Calculated properties

| Compound | Symmetry | System | Functional | Remark | Result | experimental value |
|---|---|---|---|---|---|---|
| Cd2S3TeZn2(11-20) surface | P3m1 | 6.1 Å film | DFT (PBEsol) | - | ionization energy 5.6 eV | - |
| GeSe4Sn | P2/m | - | r²SCAN+D3(BJ) | - | density of states within about 0.4 eV of the Fermi level 0.166 states/eV per atom | - |
| GaO3Sc | R32 | - | DFT (PBEsol) | - | electron effective mass 0.44 electron masses | - |
| GaIn3N4(010) surface | Cm | 3.4 Å film | HSEsol | - | ionization energy 6.1 eV | - |
| Si4VW(010) surface | Cmmm | 7.8 Å film | MACE-MPA-0 (machine-learned potential) | - | surface energy 1.9 J/m² | - |
| O4RuZr | Cmmm | neutral Vac_Zr center, 24-atom cell | DFT (r2SCAN) | doubtful: the moment doesn't fit the electron count, so bands are partly filled on this k-mesh | net spin moment of the cell 1.375 μB; largest spin moment on one atom 1.330 μB | - |
| CN3Zr4 | Cmmm | - | DFT (PBE) | - | density of states within about 0.4 eV of the Fermi level 0.296 states/eV per atom | - |
| GaInSe2 | P-3m1 | - | PBE+D3(BJ) | - | calculated band gap 0.4 eV | - |
| AlInO3 | P63/mmc | neutral Vac_Al center, 30-atom cell, from the pure elements | DFT (PBE) | - | formation energy 11.4 eV | - |
| SbPO4 | P21/m | sheet, 1 layer | r²SCAN+rVV10 | - | electron effective mass 2.15 electron masses | - |
| BiS3Sb | - | Sn_Bi center in a sheet, 1 in 4 | HSEsol | - | calculated widest gap near the Fermi level 0.396 eV; calculated gap between filled and empty levels 0.000 eV | - |
| Nb2VCN2 | I4/mmm | - | PET-OMat-S (machine-learned potential) | - | lowest optical phonon at the zone centre (negative if imaginary) 59.77 cm⁻¹ | - |
| As3Ga3In2P2 | Imm2 | - | LAK | - | calculated smallest direct gap 1.242 eV | - |
| Ga3NAs2 | P3m1 | (11-20) surface, 5.6 Å film | DFT (PBE) | - | calculated smallest direct gap 0.730 eV | - |
| Ge2O8SiSn | P1 | - | DFT (PBE) | doubtful: it includes the strain energy of another functional's geometry | energy of mixing from GeSiO4 and GeSnO4 in the C2 structure -3.537 meV/atom | - |
| AlCl3 | R-3c | - | DFT (PBE) | - | lattice constant a 6.036 Å; lattice constant c 16.07 Å | - |
| Co3Fe2Ni2Pt | Fmm2 | - | DFT (PBE) | doubtful: it includes the strain energy of another functional's geometry | energy of mixing from FePt2Ni and FeCo2Ni in the Pmm2 structure -6.862 meV/atom | - |
| S5SeTi3 | - | neutral Vac_Ti center (next to 6 S) in a sheet, 27-atom cell, from the pure elements | RPBE | doubtful: it includes the strain energy of another functional's geometry | formation energy 5.5 eV | - |
| hcp Cd(0001) surface | - | 15.9 Å film | RPBE | - | density of states within about 0.2 eV of the Fermi level 0.366 states/eV per atom | - |
| tetragonal gamma-AlLiO2(001) surface | - | 6.3 Å film | HSE06@PBE | - | calculated band gap 5.5 eV | - |
| CdHg3Te4 | P-43m | - | DFT (r2SCAN) | - | lattice constant a 6.574 Å | - |
| BCo3(001) surface | Pnma | 8.7 Å film | DFT (PBEsol) | - | calculated band gap 0.0 eV | bulk BCo3 (Pnma): band gap = 0 eV (a metal, no gap) |
| beta-Si3N4 | P63/m | (0001) surface, 5.8 Å film | DFT (PBE) | doubtful: it includes the strain energy of another functional's geometry | surface energy 2.6 J/m² | Si3N4 (phase not stated): mean surface energy = 1.8 J/m² (powder, clean, not oxidised) |
| scheelite CaO4W | - | - | DFT (PBE) | - | volume 13 Å³ per atom | volume = 13.03 Å³/atom (diffraction) |